DFT results

Crystal  Space group  Case  Functional  Remark  Result  measured
Y2Ru4Ge2AsP  Amm2  -  HSE06  -  density of states within about 0.4 eV of the Fermi energy 0.276 states/eV per atom; modulus of rigidity (Hill average) 92.20 GPa; Young's modulus (Voigt–Reuss–Hill average) 232.1 GPa; frequency of the highest optical mode at Γ in the computed cell 389.1 cm-1; polycrystalline Poisson's ratio ν (Hill average) 0.259; polycrystalline longitudinal sound velocity 5.875 km/s  -
Cu4Zn2Sn2Se7S  P1  -  PBEsol  -  transverse sound velocity vt of the polycrystalline aggregate 2.135 km/s; Debye temperature derived from elastic moduli 253.5 K  -
tetragonal ZnAl2Se4  I-42m  -  PET-MAD-S 1.6+D3(BJ) (machine-learned potential)  -  atomic volume 23.5 Å³ per atom  ZnAl2Se4 (I-4): volume = 23.58 Å³/atom (diffraction)
Mg3HgZn4Se8  P3m1  -  r2SCAN  -  lowest optical-branch frequency at the BZ center (negative for an imaginary mode) 18.02 cm-1; lattice thermal conductivity perpendicular to the c axis at 300 K 4.512 W m⁻¹ K⁻¹  -
monoclinic CaThBr6  C2/m  -  optB86b-vdW  doubtful: it includes the strain energy of another functional's geometry  formation energy -2.14 eV per atom  -
monoclinic Pd2GeO6  C2/m  -  ωB97X  -  computed bandgap energy 7.76 eV  -
monoclinic SnGeSSe3  Pm  -  PET-OMAD-S+D3(BJ) (machine-learned potential)  -  bulk modulus K 47 GPa  -
NbAsS  Immm  -  r2SCAN  -  density of states within about 0.2 eV of the Fermi energy 0.772 states/eV per atom  -
TaMoVCrC2  P4mm  -  HSE06  without LO-TO splitting  ω_max(Γ) 727 cm-1  -
Sn5Ge4Si3  P3m1  -  PET-MAD-S 1.6 (machine-learned potential)  -  lowest optical-branch frequency at the BZ center (negative for an imaginary mode) 25.31 cm-1  -
tetragonal Pb2ZnSeTe2  I-4m2  -  HSE06  -  computed lowest direct band-gap energy E_dir 1.381 eV; hole effective mass (harmonic mean over directions) 0.528 m₀  -
β-TeO3  -  -1.5% uniaxial strain along [0001]  HSE06  -  computed bandgap energy 3.01 eV  unstrained TeO3 (VF3-type rhombohedral (phase I, beta-TeO3), R-3c): band gap = 3.25 eV (powder)
cubic AlVO4  F-43m  -  OFR2  doubtful  hole effective mass (harmonic mean over directions) 1.832 m₀  -
CdBr3  C2  -  HSE06  -  computed bandgap energy 3.46 eV  -
TiSi4C5  I-4  -  GFN1-xTB (tight binding)  -  lowest optical-branch frequency at the BZ center (negative for an imaginary mode) 216.9 cm-1  -
hexagonal Pd2Ge  -  +3% biaxial strain in the (0001) plane, other dimensions held  PBEsol  without LO-TO splitting  ω_max(Γ) 205 cm-1  -
rhombohedral Pb2AsI  R3m  -  MS2  -  density of states within about 0.2 eV of the Fermi energy 0.059 states/eV per atom  -
orthorhombic HfV3N2  Amm2  -  AM05  -  computed bandgap energy 0.00 eV  -
cubic TaMn4Ru  F-43m  +1% biaxial strain in the (111) plane  HISS  doubtful: the cell isn't fully relaxed  density of states within about 0.2 eV of the Fermi energy 0.468 states/eV per atom; E_strained − E_unstrained 3.971 meV/atom; average in-plane normal stress (+ tensile, − compressive) 5.046 GPa  -
hexagonal Zr3O2S  P63/mmc  -  HSE06  doubtful: it includes the strain energy of another functional's geometry  formation energy -2.08 eV per atom  -
monoclinic Cu3Sc2AlO6  C2/m  -  r2SCAN  -  ΔH_mix relative to CuAlO2 (R-3m) and CuScO2 (R-3m) 32.29 meV/atom  -
Sr2Zn3CdO6  C2  -  HISS+SOC  -  computed bandgap energy 3.38 eV  -
cubic ordered Mg0.75Hg0.25S  P-43m  -2.25% uniaxial strain along [001], other dimensions held  GLLB-SC  -  computed lowest direct band-gap energy E_dir 3.558 eV  -
trigonal AgNi2InSb  P3m1  on the lattice of CoNi2InSb  r2SCAN+rVV10  -  density of states within about 0.2 eV of the Fermi energy 0.311 states/eV per atom  -